DFT results

| compound | symmetry | system | functional | remark | calculated electronic band gap [eV] | experiment |
|---|---|---|---|---|---|---|
| LiCuS | F-43m | at 12 GPa | GW (G₀W₀@PBE) | - | 1.98 | LiCuS (phase not stated): optical gap = 2.0 eV (indirect transition assumed, sputtered film, optical transmission and reflection) |
| orthorhombic ZnSeO4 | Pnma | - | mBJ | - | 4.36 | - |
| monoclinic CdMgCl4 | C2/m | - | PBE | - | 3.92 | - |
| tetragonal CaHfO2S | P4/mmm | under an applied pressure of 9 GPa | r²SCAN | - | 2.65 | - |
| pyrargyrite Ag3SbS3 | - | - | LDA | - | 0.21 | optical gap = 1.93 eV (pyrargite, single crystal, 300 K, absorption edge) |
| monoclinic Fe3Se4 | C2/m | spins antiparallel between neighbouring (010) planes | LDA | - | 0.00 | Fe3Se4 (C2/m): band gap = 0 eV (metallic, no gap) |
| Li2SnWO6 | P4/m | - | r²SCAN | - | 2.86 | - |
| AlBNP | P3m1 | -1% biaxial strain in the (0001) plane | GW (G₀W₀@PBEsol) | - | 1.90 | - |
| GaAl2BN4 | Fmm2 | - | HSE06@PBE | - | 4.11 | - |
| BiNbO4 | Cmmm | - | PBEsol | - | 1.35 | BiNbO4 (phase not stated): band gap = 2.6 eV |
| InB2N3 | Cm | +4.5% shear strain between [100] and [010] | r²SCAN | - | 2.66 | - |
| orthorhombic InS | Pnnm | - | GW (G₀W₀@PBEsol) | - | 1.48 | band gap = 1.9 eV (orthorhombic) |
| 2H-WSe2 | P6_3/mmc | -1.5% (0001) biaxial strain | HSE03 | - | 1.21 | unstrained WSe2 (layer-type, P63/mmc): band gap = 1.2 eV |
| rhombohedral AgAsSe2 | R-3m | under an applied pressure of 2 GPa | r²SCAN | doubtful: the gap is so narrow that the bands may be crossed or inverted | 0.04 | AgAsSe2 (rocksalt (B1), Fm-3m) at ambient pressure: band gap = 0.9 eV |
| orthorhombic NbWMo2S8 | Imm2 | +3% (010) biaxial strain | r²SCAN | - | 0.00 | - |
| rhombohedral Li2TaPO6 | R-3 | - | HSE06@PBE | - | 5.38 | - |
| hexagonal Sc2AlAs3 | P-6m2 | - | r²SCAN | - | 0.00 | - |
| hexagonal Ba2PtAuAs2 | P-6m2 | +1.5% (11-20) biaxial strain | PBEsol | - | 0.00 | - |
| orthorhombic Ru3CN2 | Amm2 | - | AM05 | - | 0.00 | - |
| ZrSSe | P3m1 | - | r²SCAN | - | 0.72 | ZrSSe (P-3m1): band gap = 1.46 eV (single crystal, n-type, approximate) |
| nitratine (NaNO3) | R-3c | - | PBE | - | 2.98 | - |
| monoclinic NbSb2 | C2/m | -3.6% (010) biaxial strain | PBE | - | 0.00 | - |
| Hf5SiN8 | R-3m | - | r²SCAN | - | 1.51 | - |
| cubic Mo3Fe3N | Fd-3m | -3% uniaxial strain parallel to [110] | PBE | not the ground state; doubtful | 0.00 | - |
| tetragonal Ba2CuTeO6 | I4/mmm | +3% (110) biaxial strain | PBEsol | - | 0.00 | - |
| rhombohedral HfZr2NbN4 | R3m | -0.75% uniaxial strain parallel to [0001] | r²SCAN | - | 0.00 | - |
| rhombohedral Y3ScO6 | R3 | - | GW (G₀W₀@PBE) | - | 6.19 | - |
| hexagonal BN | - | -0.8% uniaxial strain parallel to [1-100] | r²SCAN | - | 4.18 | unstrained BN (hexagonal, P63/mmc): band gap = 6.4 eV (approximate) |
| trigonal Ge2As2Te5 | P-3m1 | +1% (0001) biaxial strain | rev-vdW-DF2 | doubtful: the k-points may have missed a band edge, or a crossing of bands | 0.29 | - |
| Ti2CS2 | I4/mmm | +3.38% shear strain between [110] and [001] | r²SCAN | - | 0.00 | - |
| hexagonal CdAs | P6_3/mmc | - | HSE06 | - | 0.00 | - |
| orthorhombic Co2RuO4 | Imma | - | r²SCAN | - | 0.00 | - |